Computed values

Calculations on Cu6PtNi (space group #107) (1 + 1 superlattice) with r²SCAN yield a mean atomic volume of 12 Å^3/atom. Calculations on bismuth oxide (Bi2O3) (space group #164) with GW (G₀W₀@HSE06) yield a calculated bandgap of 2.0 eV. In experiments on Bi2O3 (phase not stated), the band gap is 2.8 eV (n-type electrode). With r²SCAN, we obtain for MoCoTa (space group #115) (2 + 2 superlattice) a mean atomic volume of 15 Å^3/atom. Calculations on TiNbCoNiCu2 (space group P3m1) (1 + 1 superlattice) with LDA yield a density of states within about 0.4 eV of the Fermi energy of 0.845 states/eV per atom. Calculations on Fe2PtNi3 (space group P4/mmm) with PET-OMat-S (machine-learned potential) yield a mean atomic volume of 12 Å^3/atom. Calculations on ZrSe (space group #63) with r2SCAN-L (remark: doubtful: it includes the strain energy of another functional's geometry) yield an E_f of -1.4 eV atom⁻¹. Calculations on InTi3Zr3Hf (space group #156) (2 + 2 superlattice) with r²SCAN yield a mean atomic volume of 21 Å^3/atom. With optB86b-vdW, we obtain for In2NiAg (space group #187) (remark: doubtful: it includes the strain energy of another functional's geometry) an E_f of 0.1 eV atom⁻¹. With PBEsol, we obtain for Ru2NiPt8Au (space group Pmm2) (1 + 1 superlattice) an E_f of 0.1 eV atom⁻¹. With GFN1-xTB (tight binding), we obtain for NiAs-type aluminum phosphide a mean atomic volume of 18 Å^3/atom. With PBEsol, we obtain for Nb2GaScO8 (space group #3) (1 + 1 superlattice) (remark: doubtful) an orientationally averaged effective hole mass (harmonic average) of 2.158 m_e. With SOGGA, we obtain for SnCuNiCo (space group #38) (1 + 1 superlattice) a density of states within about 0.4 eV of the Fermi energy of 0.909 states/eV per atom, a spin polarisation in the vicinity of the Fermi level of -6.61 % and a max. atomic spin moment ms of 0.423 μB. With N12-SX, we obtain for PdNiSi (space group #129) a density of states within about 0.4 eV of the Fermi energy of 0.110 states/eV per atom. Calculations on RuNbO4 (space group #31) (2 + 2 superlattice) with PBEsol+DMFT yield a calculated bandgap of 0.0 eV. Calculations on Rb2Pt3Se4 (space group Fmmm) with r²SCAN yield a calculated bandgap of 1.3 eV. With PET-OMat-S (machine-learned potential), we obtain for Ga2Pu (space group #191) an E_f of -0.5 eV atom⁻¹. As measured, Ga2Pu (P6/mmm) has a formation enthalpy of -189.9 kJ/mol (solution calorimetry). With PBEsol, we obtain for Ca4AgAuO6 (space group C2/m) (1 + 1 superlattice) a calculated bandgap of 0.0 eV. With SCAN, we obtain for ordered Mg0.5Cd0.5Te (space group #123) an E_f of -0.6 eV atom⁻¹. With r2SCAN-L, we obtain for NaAgCdSeS (space group P3m1) (1 + 1 superlattice) a mean atomic volume of 23 Å^3/atom. With r²SCAN, we obtain for Mn2HfAsP (space group #123) (1 + 1 superlattice) a mean atomic volume of 14 Å^3/atom. Calculations on NaKTe (space group #129) with PBEsol yield a Debye temperature ΘD from the average sound velocity of 182.5 K. With r²SCAN, we obtain for ordered SrAgBiSe1.5S1.5 (space group #2) (2 + 2 superlattice) (remark: doubtful) an orientationally averaged effective hole mass (harmonic average) of 1.309 m_e. With LDA, we obtain for CuAgRbCsTe2 (space group #187) (2 + 2 superlattice) (remark: doubtful: it includes the strain energy of another functional's geometry) an E_f of -0.5 eV atom⁻¹. Calculations on AlCu (space group #221) with LDA yield a density of states within about 0.4 eV of the Fermi energy of 0.324 states/eV per atom.